Calculated properties

In1 Sb1 Se3 (P3m1, no. 156), two-dimensional structure, 1 layer by HSE06+D3 -> calculated smallest direct gap 1.752 eV [lab value: bulk In1 Sb1 Se3 (Pnma): band gap 0.92 eV (optical measurement)]